DFT results

DFT (PBE) predicts that manganese(II) sulfide (space group I-4m2) (+2% isotropic strain within the (001) plane) has a volume per atom of 20.9 Å^3/atom. As measured, unstrained MnS (F-43m) has a volume of 21.95 Å³/atom (diffraction).
DFT-LDA gives SnSe (space group P63/mmc) a volume per atom of 25.9 Å^3/atom. Experiment gives SnSe (Fm-3m) a volume of 27.27 Å³/atom (diffraction).
AM05 predicts that Ag3Pt (space group Pm-3m) has a volume per atom of 16.2 Å^3/atom.
DFT (r2SCAN) gives L12 NbRu3 (-2.4% isotropic strain within the (001) plane) a volume per atom of 14.2 Å^3/atom.
DFT (PBEsol) gives wurtzite manganese mononitride a volume per atom of 9.5 Å^3/atom.
PET-MAD-S 1.6 (machine-learned potential) gives baddeleyite-type TiO2 (space group P21/c) (at 16 GPa) a volume per atom of 8.9 Å^3/atom. In experiments on TiO2 (P21/c) at ambient pressure, the volume is 8.68 Å³/atom (diffraction).
DFT (PBEsol) gives cubic barium calcium tungstate (+1.6% isotropic strain within the (001) plane) a volume per atom of 15.1 Å^3/atom. In experiments on unstrained Ba2CaWO6 (I4/m), the volume is 14.76 Å³/atom (diffraction).
SevenNet-l3i5 (machine-learned potential) predicts that Mn3Sn2Ti3 (space group P-6m2) has a volume per atom of 16.1 Å^3/atom.
DFT-LDA predicts that hexagonal-diamond germanium (space group P63/mmc) (-1.6% isotropic strain within the (10-10) plane) has a volume per atom of 22.2 Å^3/atom. Experiment gives unstrained Ge (Fd-3m) a volume of 22.64 Å³/atom (298 K, diffraction).
PET-OMat-S (machine-learned potential) gives Al5Cu5Ru2 (space group R3) (-2% isotropic strain within the (0001) plane) a volume per atom of 13.2 Å^3/atom.
PET-OMat-S (machine-learned potential) predicts that cadmium oxide (space group P42/mnm) has a volume per atom of 17.9 Å^3/atom. In the lab, CdO (Fm-3m) shows a volume of 12.95 Å³/atom (diffraction).
r2SCAN+D3(BJ)-ATM predicts that C6Si5Sn (space group P3m1) has a volume per atom of 11.2 Å^3/atom.
revTPSS gives BSc3Sn (space group Pm-3m) a volume per atom of 19.8 Å^3/atom. Experiment gives it a volume of 19.10 Å³/atom (diffraction).
DFT-LDA gives ordered Ge0.5Si0.5C (space group P-6m2) a volume per atom of 14.3 Å^3/atom.
PET-OMat-S (machine-learned potential) predicts that C2Co3Cu3Mg2 (space group P-4m2) (at p = 5 GPa) has a volume per atom of 11.1 Å^3/atom.
DFT-LDA predicts that B2NSb (space group Cm) has a volume per atom of 12.2 Å^3/atom.